[r2SCAN] Pb₂CdSe₃ [Immm]: shear modulus (Hill average) = 24.59 GPa, Young's modulus (Hill average) = 64.24 GPa, Poisson's ratio (Hill average) = 0.306, longitudinal speed of sound in a polycrystal = 3.373 km/s, transverse speed of sound in a polycrystal = 1.782 km/s, elastic Debye temperature = 197.0 K
[MACE-MPA-0 (machine-learned potential)] Y4Zn3Al [R-3m]: shear modulus (Hill average) = 33.72 GPa, Young's modulus (Hill average) = 84.91 GPa, elastic constant C11 = 112.4 GPa, elastic constant C12 = 37.62 GPa, elastic constant C13 = 27.78 GPa, elastic constant C33 = 117.9 GPa
[PET-OMat-S (machine-learned potential)] Ca2Mg3Pd [R-3m]: shear modulus (Hill average) = 20.24 GPa, Young's modulus (Hill average) = 52.16 GPa, elastic constant C11 = 67.06 GPa, elastic constant C12 = 30.18 GPa, elastic constant C13 = 25.24 GPa, elastic constant C33 = 74.91 GPa
[PET-OMat-S (machine-learned potential)] SrV2O6 [C2/c]: shear modulus (Hill average) = 12.12 GPa, Young's modulus (Hill average) = 31.90 GPa, Poisson's ratio (Hill average) = 0.316, longitudinal speed of sound in a polycrystal = 4.000 km/s, transverse speed of sound in a polycrystal = 2.076 km/s, elastic Debye temperature = 260.5 K
[PET-OMAD-S (machine-learned potential)] Sr4Ag4Te3SBr4 [I4mm]: shear modulus (Hill average) = 10.82 GPa, Young's modulus (Hill average) = 29.50 GPa, highest zone-centre vibration of the computed cell = 214.8 cm⁻¹, Poisson's ratio (Hill average) = 0.363, longitudinal speed of sound in a polycrystal = 2.895 km/s, transverse speed of sound in a polycrystal = 1.342 km/s
[r2SCAN] Mg2GaBiN4 [Pmc21]: shear modulus (Hill average) = 63.83 GPa, Young's modulus (Hill average) = 164.4 GPa, Poisson's ratio (Hill average) = 0.288, longitudinal speed of sound in a polycrystal = 6.044 km/s, transverse speed of sound in a polycrystal = 3.297 km/s, elastic Debye temperature = 459.2 K
[EAM (force field)] Ag₆Al [C2/m]: shear modulus (Hill average) = 29.91 GPa, Young's modulus (Hill average) = 81.53 GPa, Poisson's ratio (Hill average) = 0.363, longitudinal speed of sound in a polycrystal = 3.841 km/s, transverse speed of sound in a polycrystal = 1.781 km/s, elastic Debye temperature = 232.4 K
[MACE-MPA-0 (machine-learned potential)] CoPt₃Cu₈Al₂ [Pm]: shear modulus (Hill average) = 58.62 GPa, Young's modulus (Hill average) = 155.7 GPa, highest zone-centre vibration of the computed cell = 380.2 cm⁻¹, energy of mixing from Pt2Cu4Al and Co2Cu4Al in the R3m structure = 11.09 meV/atom, Poisson's ratio (Hill average) = 0.328, longitudinal speed of sound in a polycrystal = 4.621 km/s
[PET-OMat-S (machine-learned potential)] Ni3AgAl2 [P4/mmm]: shear modulus (Hill average) = 50.95 GPa, Young's modulus (Hill average) = 136.6 GPa, elastic constant C11 = 177.8 GPa, elastic constant C12 = 122.9 GPa, elastic constant C13 = 131.6 GPa, elastic constant C33 = 161.8 GPa
[PET-OMAD-S (machine-learned potential)] La2Zn2SiGe [C2/m]: shear modulus (Hill average) = 46.76 GPa, Young's modulus (Hill average) = 115.8 GPa, highest zone-centre vibration of the computed cell = 329.9 cm⁻¹, energy of mixing from LaZnSi and LaZnGe in the P63/mmc structure = -2.023 meV/atom, Poisson's ratio (Hill average) = 0.238, longitudinal speed of sound in a polycrystal = 4.609 km/s
[PET-OMat-S (machine-learned potential)] CrPd₃Pt [Cm]: shear modulus (Hill average) = 65.47 GPa, Young's modulus (Hill average) = 168.2 GPa, energy of mixing from CrPd4 and CrPt4 in the I4/m structure = -9.881 meV/atom, Poisson's ratio (Hill average) = 0.285, longitudinal speed of sound in a polycrystal = 4.154 km/s, transverse speed of sound in a polycrystal = 2.279 km/s
[MACE-MPA-0 (machine-learned potential)] VW₃B₈ [P6/mmm]: shear modulus (Hill average) = 179.8 GPa, Young's modulus (Hill average) = 445.7 GPa, elastic constant C11 = 606.8 GPa, elastic constant C12 = 133.3 GPa, elastic constant C13 = 170.6 GPa, elastic constant C33 = 427.4 GPa
[PBEsol] Hg₂InSe [C2/m]: shear modulus (Hill average) = 5.62 GPa, Young's modulus (Hill average) = 14.69 GPa, Poisson's ratio (Hill average) = 0.306, longitudinal speed of sound in a polycrystal = 1.494 km/s, transverse speed of sound in a polycrystal = 0.789 km/s, elastic Debye temperature = 87.16 K
[PBEsol] Sc2Zr3Zn2 [R3m]: shear modulus (Hill average) = 41.30 GPa, Young's modulus (Hill average) = 107.2 GPa, elastic constant C11 = 158.1 GPa, elastic constant C12 = 57.36 GPa, elastic constant C13 = 48.87 GPa, elastic constant C33 = 168.1 GPa
[PET-OMat-S (machine-learned potential)] L12 Ni₃Al: shear modulus (Hill average) = 83.92 GPa, Young's modulus (Hill average) = 218.8 GPa, elastic constant C11 = 246.1 GPa, elastic constant C12 = 155.5 GPa, elastic constant C44 = 126.7 GPa, Poisson's ratio (Hill average) = 0.304; vs experiment: shear modulus 77.3 GPa (L1_2), Young's modulus 200 GPa (L1_2, 298 K), C11 230 GPa (L1_2, extrapolated to 0 K), C12 149 GPa (L1_2, extrapolated to 0 K), C44 125 GPa (L1_2, single crystal, 298 K), Poisson's ratio 0.305 (cubic L12, ceramic, 300 K)
[PET-OMat-S (machine-learned potential)] Fe₄Pt₂Pd₂Ni [C2/m]: shear modulus (Hill average) = 56.50 GPa, Young's modulus (Hill average) = 152.9 GPa, Poisson's ratio (Hill average) = 0.353, longitudinal speed of sound in a polycrystal = 4.549 km/s, transverse speed of sound in a polycrystal = 2.168 km/s, elastic Debye temperature = 304.3 K